Calculated properties

We ran DFT (PBE) on AuInO (Cmme) (at p = 12 GPa) and found that its calculated E_gap is 0.00 eV.

When Zn5Se4Te (I-4m2) is calculated with DFT (PBE) (remark: doubtful: it includes the strain energy of another functional's geometry), the formation energy from the elements is -0.63 eV per atom.

When Pb₃Mg₂Se₅ (I4/mmm) (+1.6% strain along the [100] axis, no transverse cell relaxation) is calculated with optB88-vdW, the hole conductivity effective mass (directional harmonic mean) is 0.227 m_e.

When Sc4GaN5 (C2/m) (+2% biaxial strain in the (100) plane, other dimensions held) is calculated with DFT (PBE), the avg. NN distance rNN is 2.253 Å, the shortest Ga–X distance (X in the first shell) is 2.246 Å and the distance from gallium to the furthest atom in its first coordination sphere is 2.272 Å.

When ordered In₀.₅Al₀.₅Sb (Pmm2) is calculated with revTPSS, the calculated E_gap is 0.00 eV.

When SrCaHfIrO6 (I-4) is calculated with DFT (PBEsol), the formation energy from the elements is -2.60 eV per atom.

When ZrAs (P6₃/mmc) (initial structure: NiAs type) is calculated with DFT (PBEsol), the density of states within about 0.2 eV of the Fermi energy is 0.608 states/eV per atom, the average vF is 4.178 10⁵ m/s and the energy relative to the P63/mmc phase is 82.13 meV/atom.

We ran DFT (PBEsol) on TaY₃O₇ (C222₁) (+2% strain along the [010] axis, no transverse cell relaxation) and found that its electron band mass is 1.10 m_e.

We ran PET-OMat-S (machine-learned potential) on Ag₅Ba (P6/mmm) (+1.6% biaxial strain in (0001), no Poisson relaxation) and found that its strain energy per atom is 3.792 meV/atom and its average in-plane normal stress (+ tensile, − compressive) is 1.551 GPa.

When V₂HfO₆ (C222) (-1% equibiaxial strain in (100)) is calculated with DFT (PBE), the density of states within about 0.2 eV of the Fermi energy is 0.241 states/eV per atom, the spin polarization near the Fermi level is 97.81 %, the maximum spin magnetic moment on a single atom is 0.939 Bohr magnetons, the strain energy per atom is 1.173 meV/atom and the average in-plane normal stress (+ tensile, − compressive) is -0.827 GPa.

When hexagonal BN (-2.4% [11̄00] uniaxial strain) is calculated with HSEsol, the calculated minimum direct energy gap is 4.839 eV. Experiment gives BN (hexagonal (layered), P63/mmc) a smallest direct gap of 6.42 eV (film, 300 K, photocurrent excitation spectroscopy).

We ran DFT (PBE) on quartz (SiO₂) (P3₂21) (-1.2% [0001] uniaxial strain) and found that its average Poisson strain is 0.123 %.

We ran DFT (PBE) on AuIn2 (P-3m1) and found that its formation energy from the elements is -0.13 eV per atom. Measurements on AuIn2 (Fm-3m) find a formation enthalpy of -18 kcal/mol (298.15 K).

We ran DFT (PBEsol) on tetragonal perovskite TiBaO₃ (-2% equibiaxial strain in (001)) and found that its lowest optical phonon frequency at Γ (imaginary shown as negative) is 164.0 1/cm, its one-third of the trace of the high-frequency dielectric tensor is 6.018, its isotropically averaged refractive index n(λ → ∞) is 2.453 and its optical anisotropy Δn (ne − no) is -0.195. In experiments on unstrained TiBaO3 (P4mm), the refractive index is 2.365 (at 546 nm) and the size of the birefringence is 0.07 (single crystal). In experiments on unstrained TiBaO3 (tetragonal perovskite, P4mm), the electronic permittivity is 5.3 (single crystal, ellipsometry).

We ran MACE-MPA-0 (machine-learned potential) on a two-dimensional (2D) nanosheet of InBiSnTe₄ (under an in-plane biaxial strain of +1.5%) and found that its strain energy per atom is 2.696 meV/atom and its average in-plane stress (tensile positive) is 1.163 N/m.

We ran DFT-LDA on MgPbSSe (P6̄m2) and found that its electron band mass is 0.36 m_e.

We ran DFT (PBE) on ZrN (P6₃/mmc) (-3% strain along the [11̄00] axis, no transverse cell relaxation) and found that its lowest optical phonon frequency at Γ (imaginary shown as negative) is 176.0 1/cm.

We ran MACE-MPA-0+D3(BJ) (machine-learned potential) on Mg2SnGeO6 (R3) (remark: without LO-TO splitting) and found that its highest optical phonon frequency at Γ is 696 1/cm.

When RbScCuN2 (P-4m2) (+5.4% shear strain between [100] and [001]) is calculated with PW91, the density of states within about 0.2 eV of the Fermi energy is 0.698 states/eV per atom and the maximum spin magnetic moment on a single atom is 0.000 Bohr magnetons.

We ran DFT (PBE) on Al₂GaP₃ (Imm2) and found that its calculated E_gap is 1.61 eV.

When BaReBi2 (I-4m2) is calculated with DFT (PBE), the calculated density is 9.983 g/cm³, the avg. NN distance rNN is 3.067 Å, the a is 4.453 Å, the unit-cell edge length c is 24.88 Å and the average of the 4 shortest interatomic distances from the Re site is 2.792 Å.

When spinel In₂CdO₄ (Fd3̄m) is calculated with DFT (PBE), the calculated density is 6.671 g/cm³, the avg. NN distance rNN is 2.216 Å, the a is 9.316 Å and the average of the 4 shortest interatomic distances from the Cd site is 2.227 Å. Experiment gives it a density of 6.92 g/cm³ (spinel, powder) and a = 9.115 Å (spinel).

When cubic BAs is calculated with GFN1-xTB (tight binding), the volume per atom is 13.1 Å3/atom. Measurements on it find a volume of 13.63 Å³/atom (diffraction).

We ran PBE+U on Cu₂LaGdGe₄ (Immm) and found that its maximum spin magnetic moment on a single atom is 6.910 Bohr magnetons.